Computed values

When AgAlSe2 (I-42d) is measured, the volume is 23.83 Å³/atom (diffraction). Calculations on AgAlSe2 (P3m1, No. 156) with r2SCAN meta-GGA yield a volume of 21.4 Å³ per atom.

Calculations on CsKAgSb (Ama2, No. 40) with GGA-PBEsol yield a volume of 37.1 Å³ per atom.

Calculations on MoGe (P213) with optB88-vdW yield a volume of 15.8 Å³ per atom.

Calculations on ordered Mn2Zr0.5Ti0.5Se4 (P-1, No. 2) with PET-OMat-S (machine-learned potential) yield a volume of 21.1 Å³ per atom.